Task: estimate the r²SCAN+D3(BJ)+SOC result for the neutral sulfur vacancy (site 1 of 3) in ordered MoS1.5Te0.5 [#10] (24-atom cell, μi = μi(pure element)).
Answer: E_form 3.71 eV

Q: What does hybrid DFT (HSE06) give for substitutional lutetium on the molybdenum site in scheelite-type CaMoO4 [#88] (Lu doping level: 25%)?
A: The calculated largest Eg near the Fermi energy is 2.080 eV, the calculated highest occupied to lowest unoccupied eigenvalue gap is 0.615 eV, the net spin magnetic moment per cell is 3 μ_B and the highest spin moment of any atom is 0.806 μ_B.
When undoped CaMoO4 (tetragonal scheelite, I41/a) is measured, the band gap is 4.5 eV (single crystal, optical absorption).

Task: estimate the N12 result for the neutral nickel vacancy (site 3 of 5) in V-Ni-Ga compound VNi14Ga [#123] (32-atom cell, μi = μi(pure element)) (remark: doubtful: it includes the strain energy of another functional's geometry).
Answer: E_form 1.99 eV

Q: What does r²SCAN+SOC give for the neutral tellurium self-interstitial in ordered Hg0.5Zn0.5Se0.5Te0.5 [#156] (32-atom cell, μi = μi(pure element))?
A: The E_form is 3.27 eV.